First-principles data

| Compound | Space group | System | measured | Theory | Remark | Result |
|---|---|---|---|---|---|---|
| cesium gold selenide CsAuSe<sub>3</sub> | #15 | - | volume = 31.67 Å³/atom (diffraction) | PBEsol | - | volume per atom 30.2 A^3/atom |
| SnHf<sub>2</sub>S<sub>2</sub>Se<sub>4</sub> | #5 | - | - | r2SCAN+D3(BJ) | - | electron band mass 0.46 m_e |
| ThCdNAs | #166 | -0.75% uniaxial strain along [11-20] | - | SevenNet-0+D3(BJ) (machine-learned potential) | without LO-TO splitting | highest optical phonon frequency at Γ 545 cm⁻¹ |
| Ga2AsBi | I-42d | - | - | PBEsol | - | softest optical mode frequency at q = 0 (negative if unstable) 42.82 cm⁻¹ |
| calcium cobalt manganese germanide CaCoMnGe<sub>2</sub> | #119 | +0.5% biaxial strain in the (001) plane | - | r2SCAN | - | density of electronic states g(E) within roughly 0.2 eV on either side of the Fermi level 0.686 states/eV per atom; spin polarization ratio near the Fermi energy -26.05 %; largest local spin magnetic moment μ<sub>spin</sub> 3.601 μ_B; E(ε) − E(0) 2.894 meV/atom; mean in-plane stress σ<sub>∥</sub> (positive = tensile) 1.843 GPa |
| HfMoSi<sub>2</sub>C<sub>4</sub> | #156 | -1% biaxial strain in the (0001) plane | - | SOGGA11 | doubtful: the average over energy may be far from the value at the Fermi level itself, and can even change the other way | density of electronic states g(E) within roughly 0.2 eV on either side of the Fermi level 0.364 states/eV per atom |
| LaScSe<sub>2</sub>O<sub>2</sub> | #41 | - | - | r2SCAN+D3(BJ)-ATM | doubtful | direction-averaged hole mass m<sub>h</sub> (harmonic mean) 0.522 m_e |
| TaRu<sub>3</sub> intermetallic | #221 | - | - | TM | - | calculated E<sub>gap</sub> 0.00 eV |